We ran r2SCAN+rVV10 on MgGeP2 in I-42d and found that its formation energy is -0.39 eV per atom.

We ran DFT-PBE on BaAuAl2Ge in I4mm and found that its formation energy is -0.56 eV per atom.

When trigonal Cs3V2Cl9 in P-3m1, no. 164 is calculated with r2SCAN+rVV10, the formation energy is -2.04 eV per atom.

When hexagonal LaIr3Be2 in P6/mmm, no. 191 (nonmagnetic calculation) is calculated with DFT-r2SCAN, the formation energy is -0.70 eV per atom.

As measured, FeF2 (P42/mnm) has a formation enthalpy of -715 kJ/mol, or -2.47 eV/atom (powder, 298.15 K, solid-electrolyte EMF at 897-1098 K). We ran r2SCAN+U on FeF2 in I-42d and found that its formation energy is -2.26 eV per atom.

We ran DFT-r2SCAN on cubic V2Co3NiSi2 in Pn-3m, no. 224 and found that its formation energy is -0.41 eV per atom.

When trigonal Cs2SnGeBi2 in P3m1, no. 156 is calculated with DFT-PBE, the formation energy is -0.23 eV per atom.

When Ca2Ni3Zn14 in R-3m is calculated with DFT-r2SCAN, the formation energy is -0.28 eV per atom.

When LiPF6 (R-3) is measured, the formation enthalpy is -2296 kJ/mol (298.15 K). When LiPF6 in P-31c is calculated with r2SCAN0, the formation energy is -3.06 eV per atom.

When tetragonal CaCrSiS4 in I-4, no. 82 is calculated with r2SCAN+rVV10, the formation energy is -1.28 eV per atom.

When triclinic Lu4B2O9 in P1, no. 1 is calculated with DFT-HSE06, the formation energy is -3.32 eV per atom.

When Ba2TeS3 in Pmc21 is calculated with r2SCAN+rVV10, the formation energy is -1.59 eV per atom.

We ran DFT-r2SCAN on monoclinic TaNF in C2, no. 5 and found that its formation energy is -2.06 eV per atom.

When monoclinic Cs4PtCN2 in C2/m, no. 12 (nonmagnetic calculation) is calculated with DFT-r2SCAN, the formation energy is -0.39 eV per atom.

We ran DFT-r2SCAN on hexagonal Hf2TiB6 in P6/mmm, no. 191 and found that its formation energy is -1.07 eV per atom.

We ran DFT-r2SCAN on ScTiSi2 in Amm2 and found that its formation energy is -0.78 eV per atom.

When orthorhombic KTl2PdCl5 in Imm2, no. 44 is calculated with r2SCAN+rVV10, the formation energy is -1.26 eV per atom.

We ran DFT-PBE on orthorhombic K2PtPb in Cmcm, no. 63 and found that its formation energy is -0.10 eV per atom.

When hexagonal Ba3SnN in P63/mmc, no. 194 is calculated with r2SCAN+rVV10, the formation energy is -0.78 eV per atom.

When CrOF in Pmn21 is calculated with r2SCAN+rVV10, the formation energy is -2.73 eV per atom.

When tetragonal Na2H(BH4) in I-42d, no. 122 is calculated with DFT-r2SCAN, the formation energy is -0.33 eV per atom.

When cubic Rb2ZrF6 in Fm-3m, no. 225 is calculated with r2SCAN+U, the formation energy is -3.64 eV per atom.

We ran DFT-r2SCAN on AcPaO4 in I41/amd (no spin) and found that its formation energy is -3.90 eV per atom.

We ran DFT-PBE on ullmannite-type PdSbSe and found that its formation energy is -0.41 eV per atom.

When rhombohedral K3Cu3Sb2 in R-3m, no. 166 is calculated with DFT-HSE06, the formation energy is -0.33 eV per atom.

When orthorhombic Na2BeSi3 in Pmma, no. 51 is calculated with r2SCAN+rVV10, the formation energy is 0.01 eV per atom.

When rhombohedral Bi2FeAlO6 in R3, no. 146 is calculated with DFT-PBE, the formation energy is -1.60 eV per atom.

We ran DFT-r2SCAN on cubic RbCuNiF6 in F-43m, no. 216 and found that its formation energy is -2.19 eV per atom.

We ran r2SCANh on ilmenite-type LiAsO3 in R-3, no. 148 and found that its formation energy is -1.72 eV per atom.

When orthorhombic PbPt2O6 in Pnnm, no. 58 (nonmagnetic calculation) is calculated with DFT-r2SCAN, the formation energy is -0.68 eV per atom.

When orthorhombic NdSn2Sb2 in Fmmm, no. 69 is calculated with r2SCAN+rVV10, the formation energy is -0.53 eV per atom.

When trigonal Lu2TeO6 in P-31c, no. 163 is calculated with DFT-PBE, the formation energy is -2.38 eV per atom.